LAK predicts that ScSi2TaO8 (I-4m2) has a hole mass (harmonic mean over directions) of 2.463 m_e.

PBE gives monoclinic O8Ti3Zr (Cm) (at a pressure of 20 GPa) a hole mass (harmonic mean over directions) of 0.852 m_e.

GW (G0W0@PBEsol) predicts that monoclinic GeO8SiSn2 (P2/m) (biaxially strained by +4.5% in the (001) plane) has a computed smallest direct gap of 2.476 eV.

PBEsol gives monoclinic HfSe4Ti (Pc) a formation energy of -1.05 eV/atom.

PBEsol gives trigonal AlIn3N4 (P3m1) a bulk modulus of 148 GPa.

PBE predicts that monoclinic IMgScTe2 (P2/m) (remark: doubtful: the gap is so narrow that the bands may be inverted) has a mean electron effective mass of 0.57 m_e.

PW91 predicts that Au3Fe (C2/m) has a computed band gap of 0.00 eV.

Tersoff (force field) gives wurtzite OZn (P63mc) (+0.75% uniaxial strain parallel to [11-20]) a volume of 11.8 Å³/atom. Experimentally, unstrained OZn (P63mc) has a volume of 11.90 Å³/atom (298 K, diffraction).